First-principles data

With HSE06, we obtain for Y4SnN2S (P-6m2) a volume per atom of 19.2 Å^3/atom.

With PBEsol, we obtain for Mo2InSn3 (Fmm2) a volume per atom of 20.4 Å^3/atom.

Calculations on Zr2CdZn6 (P6/mmm) with PBEsol yield a volume per atom of 16.5 Å^3/atom.

With PBEsol, we obtain for MoMnFeAl (P4mm) a volume per atom of 12.3 Å^3/atom.

With rSCAN, we obtain for Co3PdC (Pm-3m) a volume per atom of 11.0 Å^3/atom.

Calculations on Mo2Ge (I4/mcm) with PBEsol yield a volume per atom of 15.0 Å^3/atom.

With N12, we obtain for Na2HgTe2 (I4/mmm) a volume per atom of 36.6 Å^3/atom.

With PBEsol, we obtain for Ba2HfZrO6 (Fm-3m) a volume per atom of 14.4 Å^3/atom.

Calculations on BTO (BaTiO3) (R-3) with MACE-MPA-0 (machine-learned potential) yield a volume per atom of 14.7 Å^3/atom. When BaTiO3 (R3m) is measured, the volume is 12.84 Å³/atom (diffraction).

Calculations on SrCaPt3Zn (R3m) (uniaxial strain ∥ [1-100]: +1.5%) with PBEsol yield a volume per atom of 18.8 Å^3/atom.

With HSE06, we obtain for V6InSb (Pm-3) a volume per atom of 14.7 Å^3/atom.

With HSE06, we obtain for La2Pd4Pt3AuAg2 (Pm) a volume per atom of 18.7 Å^3/atom.

Calculations on PbMg3Se2Te2 (Amm2) with PBEsol yield a volume per atom of 30.6 Å^3/atom.

Calculations on rhombohedral antimony(III) telluride (R-3m) (uniaxial strain ∥ [1-100]: +0.8%) with SCAN+rVV10 yield a volume per atom of 32.4 Å^3/atom. Experiment gives unstrained Sb2Te3 (R-3m) a volume of 31.24 Å³/atom (diffraction).

Calculations on fluorite-type tin dioxide (Fm-3m) with rigid-ion Morse (force field) yield a volume per atom of 10.9 Å^3/atom. Experimentally, SnO2 (P42/mnm) has a volume of 11.92 Å³/atom (diffraction).

Calculations on CsSnTeS2 (P1) with r2SCAN-L yield a volume per atom of 36.7 Å^3/atom.

With r2SCAN, we obtain for MgRh5 (R32) (+1.2% biaxial strain in the (0001) plane) a volume per atom of 14.2 Å^3/atom.

With r2SCAN, we obtain for CdIn2GeAs4 (I-42m) a volume per atom of 26.9 Å^3/atom.

With r2SCAN, we obtain for Ga4Te5S (Cm) a volume per atom of 33.0 Å^3/atom.

With r2SCAN-L, we obtain for Au2B (Pnnm) a volume per atom of 15.9 Å^3/atom.

Calculations on TaNi6In (P4/mmm) with PBEsol yield a volume per atom of 12.1 Å^3/atom.

With PET-OMat-S (machine-learned potential), we obtain for Hf3Ag2AuZn6 (Immm) a volume per atom of 16.8 Å^3/atom.

Calculations on Ta4CN (I-4m2) with MS0 yield a volume per atom of 13.4 Å^3/atom.

Calculations on BaPbTi2O6 (P4mm) with MACE-MPA-0+D3(BJ) (machine-learned potential) yield a volume per atom of 12.8 Å^3/atom.